With PBE, we obtain for Ag3Sb in Pmmn, no. 59 a formation energy from the elements of 0.0 eV per atom. Experiment gives it a formation enthalpy of 1.13 kJ/mol (powder, EMF of galvanic cells).